Computed values

- GaAl₃N₄ (gallium aluminum nitride) (C2/m), at 8 GPa: DFT-PBEsol volume 8.3 Å³/atom
- Sc3Al2N5 (R-3m): CHGNet 0.3.0+D3(BJ) (machine-learned potential) lowest optical phonon at the zone centre (negative if imaginary) 100.7 cm⁻¹
- MgZnTe₂ (magnesium zinc telluride) (Pmc2₁), -2.4% biaxial strain in the (100) plane: OFR2 volume 29.6 Å³/atom
- NiCu₂SiS₃Te (Cm): DFT-r2SCAN formation energy -0.42 eV/atom
- TiIrZn2 (F-43m): DFT-r2SCAN formation energy -0.47 eV/atom
- HfSnPtSe₆ (hafnium tin platinum selenide) (R3), -2.4% biaxial strain in the (0001) plane: r2SCAN+D3(BJ) (remark: without LO-TO splitting) highest zone-center phonon 240 cm-1
- Sb₄Se₄TeS (P2/m): r2SCAN+D3(BJ) lowest optical phonon at the zone centre (negative if imaginary) -26.40 cm⁻¹
- SrCaS₂ (strontium calcium sulfide) (R3̄m): AM05 (remark: without LO-TO splitting) highest zone-center phonon 250 cm-1
- B₅N₂P₂As (I4̄m2): GFN1-xTB (tight binding) volume 9.7 Å³/atom
- intermetallic ZrTiNbAu (P4mm): DFT-PBEsol (remark: doubtful) mean Fermi velocity 3.319 10⁵ m/s
- Co₁₀SiGe (C2/m): r2SCAN+rVV10 formation energy -0.05 eV/atom
- Pt₂SOTe₂ (Cm): DFT-HSE06 calculated band gap 0.00 eV
- WTa2VC3 (R3m): DFT-r2SCAN volume 11.4 Å³/atom
- TaRb₃SeTe₃ (R3m): DFT (LDA) calculated band gap 1.32 eV
- intermetallic RhPd₅ (P4/mmm), -1% biaxial strain in the (100) plane: PET-OMat-S (machine-learned potential) volume 15.0 Å³/atom
- Ni2PbO4 (Fd-3m): SevenNet-0 (machine-learned potential) lowest optical phonon at the zone centre (negative if imaginary) 92.48 cm⁻¹
- ZrTa2Ru (P4mm): r2SCAN+SOC formation energy -0.28 eV/atom
- ScGa2 (P6/mmm): DFT-PBEsol volume 17.1 Å³/atom [lab value: ScGa2 (Imma): volume 18.06 Å³/atom (diffraction)]
- RbSbTe2 (R3m): DFT-PBEsol elastic Debye temperature 168.4 K
- intermetallic Y₂AgAl₇ (P4̄m2): DFT-PBEsol calculated band gap 0.00 eV
- MgHgS₂ (magnesium mercury sulfide) (P3m1), +2.25% uniaxial strain along [1-100]: TASK calculated band gap 1.62 eV
- Cd₃SeC₃ (P6̄m2): DFT-r2SCAN volume 16.6 Å³/atom
- TiAlC₂ (titanium aluminum carbide) (P4/mmm), on the lattice of HfAlC2: DFT-r2SCAN mean distance to the nearest neighbour 2.226 Å, mean distance from the Ti site to its 6 nearest neighbours 2.250 Å
- NbV₂MoB₄ (niobium vanadium molybdenum boride) (Amm2): DFT-PBEsol bulk modulus 294 GPa
- Sn₂HfTe₆ (tin hafnium telluride) (C2/m): optPBE-vdW volume 33.4 Å³/atom
- Cd2Zn2Se3Te (Pm), +2.25% shear strain between [001] and [010]: WC calculated band gap 0.53 eV
- Ca₂NiAuN (calcium nickel gold nitride) (P4/mmm): SevenNet-l3i5 (machine-learned potential) shear modulus (Hill average) 28.78 GPa, Young's modulus (Hill average) 74.95 GPa, elastic constant C11 91.39 GPa, elastic constant C12 25.87 GPa, elastic constant C13 42.47 GPa, elastic constant C33 216.6 GPa
- Zn₂AlBiO₆ (zinc aluminum bismuth oxide) (R3), -2% biaxial strain in the (11-20) plane: DFT-r2SCAN lowest optical phonon at the zone centre (negative if imaginary) 130.9 cm⁻¹, mean electronic relative permittivity 4.907, long-wavelength refractive index (mean over directions) 2.215
- intermetallic CrIr₃ (Pm3̄m), -1.5% biaxial strain in the (110) plane: DFT-r2SCAN density 19.37 g/cm³, mean distance to the nearest neighbour 2.651 Å, shortest distance from Cr to its first shell of neighbours 2.651 Å, longest distance from Cr to its first shell of neighbours 2.712 Å, strain normal to the (110) plane 0.767 %
- ZnMgCd₄Se₅Te (Cm): BLYP+D3(BJ) volume 28.3 Å³/atom
- rocksalt indium arsenide (Fm3̄m): HISS volume 22.5 Å³/atom [lab value: InAs (F-43m): volume 27.79 Å³/atom (diffraction)]
- KRbAl2S4 (Pm): GW (G0W0@HSE06) calculated smallest direct gap 5.532 eV